r2SCAN gives MoNiP2 in P63/mmc an interband contribution to ε_2 at 0.5 eV of 29, an interband contribution to ε_2 at 0.75 eV of 33, an interband contribution to ε_2 at 1 eV of 26, an interband contribution to ε_2 at 1.25 eV of 20, an interband contribution to ε_2 at 1.5 eV of 19 and an interband contribution to ε_2 at 2 eV of 21.
r²SCAN shifted to the HSE06 gap + SOC predicts that the francium bismuth sulfide FrBiS₂ in No. 166 has a computed onset energy in excess of the band gap E_g of 0.49 eV, a direct absorption edge (α = 10 μm⁻¹) of 2.26 eV, a direct absorption coefficient at 589 nm of 5.0 per μm and an ideal solar conversion efficiency of a 0.5 micron thick PV cell without phonon-assisted absorption of 18.4 %.
r²SCAN+U gives Cs2UCl6 in P-3m1 a computed energy gap of 1.80 eV. In experiments on it, the optical gap is 3.17 eV (single crystal, UV absorption at 200-400 nm).
r²SCAN+U gives NiSbO₄ in No. 109 an interband contribution to ε_2 at 0.5 eV of 8.0, an interband contribution to ε_2 at 0.75 eV of 8.3, an interband contribution to ε_2 at 1 eV of 13, an interband contribution to ε_2 at 1.25 eV of 16, an interband contribution to ε_2 at 1.5 eV of 8.7 and an interband contribution to ε_2 at 2 eV of 3.1.